First-principles data

Ni3Cu [Pm-3m] by DFT (r2SCAN) → mean linear CTE at 300 K 12.1 ×10⁻⁶ K⁻¹, mean coefficient of linear thermal expansion from 300 to 1000 K 13.1 ×10⁻⁶ K⁻¹, fully quasi-harmonic thermal expansion coefficient at 300 K 12.9 ×10⁻⁶ K⁻¹, electronic contribution to the thermal expansion coefficient 0.2 ×10⁻⁶ K⁻¹, thermodynamic Gruneisen parameter (300 K) 1.99, thermal pressure coefficient at 300 K 7.3 MPa/K
stannite SnHgCu2S4 by DFT (r2SCAN) → mean linear CTE at 300 K 9.8 ×10⁻⁶ K⁻¹, mean coefficient of linear thermal expansion from 300 to 1000 K 10.6 ×10⁻⁶ K⁻¹, fully quasi-harmonic thermal expansion coefficient at 300 K 10.3 ×10⁻⁶ K⁻¹, thermodynamic Gruneisen parameter (300 K) 1.14, thermal pressure coefficient at 300 K 2.0 MPa/K, relative volume increase due to zero-point motion 0.57 % of volume
ε-iron monosilicide by DFT (r2SCAN) → mean linear CTE at 300 K 8.4 ×10⁻⁶ K⁻¹, mean coefficient of linear thermal expansion from 300 to 1000 K 9.3 ×10⁻⁶ K⁻¹, fully quasi-harmonic thermal expansion coefficient at 300 K 8.7 ×10⁻⁶ K⁻¹, electronic contribution to the thermal expansion coefficient -0.2 ×10⁻⁶ K⁻¹, thermodynamic Gruneisen parameter (300 K) 1.45, thermal pressure coefficient at 300 K 4.7 MPa/K [measured: linear thermal expansion coefficient = 15.7 10⁻⁶/K (polycrystal, 273 K, dilatometry)]
VTiN2 [P4/mmm, no. 123] by DFT (r2SCAN) → mean linear CTE at 300 K 6.2 ×10⁻⁶ K⁻¹, mean coefficient of linear thermal expansion from 300 to 1000 K 7.7 ×10⁻⁶ K⁻¹, fully quasi-harmonic thermal expansion coefficient at 300 K 6.4 ×10⁻⁶ K⁻¹, thermodynamic Gruneisen parameter (300 K) 1.52, thermal pressure coefficient at 300 K 5.1 MPa/K, relative volume increase due to zero-point motion 0.71 % of volume
LaSi3N5 [P212121, no. 19] by DFT (r2SCAN) → mean linear CTE at 300 K 4.1 ×10⁻⁶ K⁻¹, mean coefficient of linear thermal expansion from 300 to 1000 K 5.4 ×10⁻⁶ K⁻¹, fully quasi-harmonic thermal expansion coefficient at 300 K 4.1 ×10⁻⁶ K⁻¹, thermodynamic Gruneisen parameter (300 K) 1.00, thermal pressure coefficient at 300 K 2.1 MPa/K, relative volume increase due to zero-point motion 0.67 % of volume
Al16Ru7Sc6 [Fm-3m, no. 225] by DFT (r2SCAN) → mean linear CTE at 300 K 9.0 ×10⁻⁶ K⁻¹, mean coefficient of linear thermal expansion from 300 to 1000 K 9.8 ×10⁻⁶ K⁻¹, fully quasi-harmonic thermal expansion coefficient at 300 K 9.4 ×10⁻⁶ K⁻¹, thermodynamic Gruneisen parameter (300 K) 1.60, thermal pressure coefficient at 300 K 3.7 MPa/K, relative volume increase due to zero-point motion 0.50 % of volume
Sn2Y [Cmcm, no. 63] by DFT (r2SCAN) → mean linear CTE at 300 K 14.4 ×10⁻⁶ K⁻¹, mean coefficient of linear thermal expansion from 300 to 1000 K 14.8 ×10⁻⁶ K⁻¹, fully quasi-harmonic thermal expansion coefficient at 300 K 15.6 ×10⁻⁶ K⁻¹, electronic contribution to the thermal expansion coefficient 0.1 ×10⁻⁶ K⁻¹, thermodynamic Gruneisen parameter (300 K) 1.67, thermal pressure coefficient at 300 K 2.6 MPa/K
stannite copper zinc tin sulfide by DFT (r2SCAN) → mean linear CTE at 300 K 9.7 ×10⁻⁶ K⁻¹, mean coefficient of linear thermal expansion from 300 to 1000 K 10.6 ×10⁻⁶ K⁻¹, fully quasi-harmonic thermal expansion coefficient at 300 K 10.1 ×10⁻⁶ K⁻¹, thermodynamic Gruneisen parameter (300 K) 1.15, thermal pressure coefficient at 300 K 2.2 MPa/K, relative volume increase due to zero-point motion 0.59 % of volume
Pd9Mn7 [I4/mmm, no. 139] by DFT (r2SCAN) → mean linear CTE at 300 K 12.8 ×10⁻⁶ K⁻¹, mean coefficient of linear thermal expansion from 300 to 1000 K 13.3 ×10⁻⁶ K⁻¹, fully quasi-harmonic thermal expansion coefficient at 300 K 13.8 ×10⁻⁶ K⁻¹, thermodynamic Gruneisen parameter (300 K) 2.04, thermal pressure coefficient at 300 K 5.5 MPa/K, relative volume increase due to zero-point motion 0.45 % of volume